1. delafossite CuGaO2 (R-3m), S substituting for O, 12.5% S: DFT (LDA) calculated largest energy gap near the Fermi level 0.787 eV, calculated occupied-unoccupied gap 0.787 eV; vs expt.: undoped CuGaO2 (R-3m): band gap = 2.55 eV (powder, optical absorption)
2. K₂HTiF₇ (P2₁/m), point defect O_{F} (site 2 of 5), 1 in every 28 substituted: hybrid DFT (HSE06) calculated largest energy gap near the Fermi level 3.756 eV, calculated occupied-unoccupied gap 3.756 eV, net μ_spin per cell 1 Bohr magnetons
3. TiAl₅ (Cmmm), neutral point defect Hᵢ, simulation box of 36 atoms: AM05 density of states within about 0.4 eV of the Fermi energy 0.570 states/eV per atom
4. Nb₂CN (Cmc2₁): DFT (r2SCAN) unit cell dimension a 5.725 angstrom, b-axis lattice constant 6.004 angstrom, cell length c 5.205 angstrom